First-principles data

With SG4, we obtain for ZnPbTe₂ [R3m] (+2% biaxial strain in the (0001) plane) a theoretical smallest direct gap of 0.765 eV.

Calculations on TaAg [P4/mmm] with OFR2 yield a volume of 16.9 Å³/atom.

Calculations on Al₂TeSe [P6₃mc] with rev-vdW-DF2 yield a formation energy of -0.53 eV/atom.

Calculations on Cu₇Al [P-6m2] with SevenNet-l3i5 (machine-learned potential) yield a formation energy of -0.10 eV/atom.

Calculations on TaTiZr₄N₆ [Amm2] (-2% biaxial strain in the (100) plane) with PET-MAD-S 1.6 (machine-learned potential) yield a volume of 11.0 Å³/atom.

Calculations on TaYMg₂O₆ [R3] with MACE-MPA-0 (machine-learned potential) yield a formation energy of -3.15 eV/atom.

With PET-OMat-S (machine-learned potential), we obtain for Ti3Si4C7 [R3m] (at 1.5 GPa) a volume of 11.6 Å³/atom.

With AM05, we obtain for Fe13Sn3 [Pm-3m] a net magnetic moment of 1.80 μB/atom.

Calculations on Sr2IrO4 [I4/mmm] with r2SCAN+SOC yield a density of states within about 0.2 eV of the Fermi level of 0.326 states/eV per atom, a largest spin moment on one atom of 0.341 μB and a largest orbital moment on one atom, in size of 0.046 μB. Experimentally, Sr2IrO4 (tetragonal layered perovskite, I41/acd) has an ordered moment of 0.208 μB (single crystal, for Ir, 4 K, single-crystal neutron diffraction).

With r2SCAN+D3(BJ), we obtain for C3H12AlN [R3m] (at 2 GPa) a volume of 8.1 Å³/atom.

Calculations on Ni₂Ru₃Mo₅ [Cm] (at 2.5 GPa) with r2SCAN yield a lattice constant a of 9.967 Å, a lattice constant b of 2.695 Å, a lattice constant c of 10.34 Å, a density of 10.78 g/cm³, a mean distance to the nearest neighbour of 2.581 Å and a shortest distance from Ni to its first shell of neighbours of 2.516 Å.

Calculations on PbPtDy [F-43m] (on the lattice of DyAuPb) with MS-B86bl yield a net magnetic moment of 1.65 μB/atom.

Calculations on TiMo8 [I4/mmm] with EAM (force field) yield an elastic constant C44 of 109.3 GPa, a Poisson's ratio (Hill average) of 0.295, a longitudinal speed of sound in a polycrystal of 6.396 km/s, a transverse speed of sound in a polycrystal of 3.446 km/s and an elastic Debye temperature of 456.6 K.

With PBEsol+D3, we obtain for Sn3As4 [P-43m] (at 2 GPa) a mean electron effective mass of 0.24 m_e.

Calculations on KAlSeS [P-1] (P-1 order with 43% unlike pairs) with r2SCAN yield a mean electron effective mass of 0.31 m_e.

Calculations on IrRbCsCl₄Br₂ [I-4m2] (+3.6% biaxial strain in the (001) plane, other dimensions held) with PBEsol yield a net magnetic moment of 0.11 μB/atom.